{"formula": "GaAlAs2", "sg": "#26", "xc": "GGA-PBEsol", "directional harmonic mean hole mass ⟨1/m_h*⟩⁻¹ [mₑ]": 0.184}
{"formula": "trizinc diantimonide", "sg": "#224", "xc": "GGA-PBEsol", "cell volume per atom [Å3/atom]": 24.2}
{"formula": "ZB indium phosphide", "case": "-1.5% uniaxial strain along [110], other dimensions held", "xc": "Vashishta (force field)", "lowest q = 0 optical phonon frequency ν_opt (minus sign if imaginary) [cm^-1]": 330.8}
{"formula": "La3CoSnO8", "sg": "#63", "xc": "r²SCAN", "maximum local spin moment [Bohr magnetons]": 2.940}
{"formula": "La2ScTiO6", "sg": "P4/mmm", "case": "at 6 GPa", "xc": "GGA-PBEsol", "remark": "doubtful", "maximum local spin moment [Bohr magnetons]": 0.000}
{"formula": "Hf2N2Te", "sg": "P-3m1", "xc": "TPSS", "N(E) within ~0.2 eV of E_F [states/eV per atom]": 0.119}
{"formula": "Li2PbHfSe4", "sg": "#25", "case": "at 3 GPa", "xc": "GGA-PBEsol", "cell volume per atom [Å3/atom]": 21.2}
{"formula": "HfCrN2", "sg": "P4/mmm", "xc": "GGA-PBEsol", "cell volume per atom [Å3/atom]": 10.3}
{"formula": "tetragonal lead titanate", "case": "+3% uniaxial strain along [110]", "xc": "GGA-PBEsol", "remark": "doubtful; without LO-TO splitting", "highest Γ-point phonon frequency [cm^-1]": 615, "measured": "unstrained PbTiO3 (tetragonal perovskite, P4mm): highest zone-centre phonon = 626.8 cm⁻¹ (ceramic, 300 K, unpolarised Raman)"}
{"formula": "GeSnSi4N8", "sg": "P1", "xc": "SevenNet-l3i5 (machine-learned potential)", "E_f [eV/atom]": -0.58}
{"formula": "Mg3PAs", "sg": "#25", "case": "+2% biaxial strain in the (001) plane", "xc": "DFT-LDA", "theoretical E_g^dir [eV]": 0.929}
{"formula": "rock salt zirconium nitride", "case": "+1.5% uniaxial strain along [001]", "xc": "MACE-MPA-0 (machine-learned potential)", "E_strained − E_unstrained [meV per atom]": 3.404, "uniaxial stress (tension positive) [GPa]": 5.766}
{"formula": "Sr2ZrSnO6", "sg": "#123", "xc": "SevenNet-0 (machine-learned potential)", "cell volume per atom [Å3/atom]": 14.4}
{"formula": "Mg4SnGeSi2N8", "sg": "P1", "case": "-1% uniaxial strain along [001]", "xc": "GGA-PBEsol", "directional harmonic mean hole mass ⟨1/m_h*⟩⁻¹ [mₑ]": 1.696, "E_strained − E_unstrained [meV per atom]": 0.684, "uniaxial stress (tension positive) [GPa]": -1.892}
{"formula": "Cr3C", "sg": "Pnma", "xc": "LAK", "N(E) within ~0.4 eV of E_F [states/eV per atom]": 0.731}
{"formula": "Na2Cd3Se4", "sg": "P-43m", "xc": "PET-OMat-S (machine-learned potential)", "remark": "without LO-TO splitting", "highest Γ-point phonon frequency [cm^-1]": 249}